Computed values

tetragonal LaNbO₄ (biaxial ε∥ = +3%, (001) plane) was studied in GGA-PBEsol, where its calculated direct band gap equals 4.097 eV. Experiment gives unstrained LaNbO4 (monoclinic fergusonite, C2/c) a band gap of 4.35 eV (powder, UV-vis diffuse reflectance). CoBi2O6 (space group P1) was studied in PBE+U, where its E_f equals -1.34 eV atom⁻¹. PtCdSeTe (space group P4/mmm) was studied in GGA-PBEsol (remark: doubtful), where its mean magnitude of the group velocity on the Fermi surface equals 9.009 10⁵ m/s. NaAgH₂S₂ (space group Pccm) was studied in HSE06 hybrid DFT, where its calculated electronic band gap equals 3.03 eV. HfSiS (space group P4/nmm) was studied in AM05, where its mean atomic volume equals 16.1 Å3/atom. In experiments on it, the volume is 16.52 Å³/atom (diffraction). Within HSE06@PBE, PbCd₂ZnSe₄ (space group P3m1) is found to have a calculated direct band gap of 1.684 eV. Within GGA-PBE, CsKTeCl₆ (space group F4̄3m) (under uniaxial strain of -1% in the [110] direction) (remark: doubtful) is found to have an electron effective mass of 0.67 m₀. Within GGA-PBEsol, HfZrN2 (space group P-6m2) is found to have a density of 10.67 g/cc, a nearest-neighbor distance averaged over all atoms of 2.261 Å, an a of 3.144 Å, a c-axis lattice parameter of 5.414 Å and a mean Zr-site bond distance (CN = 6) of 2.271 Å. hcp Mg ((0001) plane strained biaxially by +2%, remaining dimensions unchanged) was studied in EAM (force field) (remark: without LO-TO splitting), where its highest phonon wavenumber at q = 0 (without LO–TO splitting) equals 308 1/cm. Measurements on unstrained Mg (hcp, P63/mmc) find a highest zone-centre phonon of 7.23 THz (290 K, Γ3+ mode, from force-constant fit to measured phonon data). Within r2SCAN meta-GGA, ZrW₂MoN₄ (space group P3m1) (under uniaxial strain of +1% in the [112̄0] direction) is found to have an average transverse strain of -0.245 %. perovskite Ti₃AlC (pressurized to 4 GPa) was studied in r2SCAN meta-GGA, where its DOS within ~0.2 eV of EF equals 0.527 states/eV per atom. Within GGA-PBEsol, TaMoN₂ (space group Imm2) (remark: doubtful: it includes the strain energy of another functional's geometry) is found to have an E_f of -0.96 eV atom⁻¹.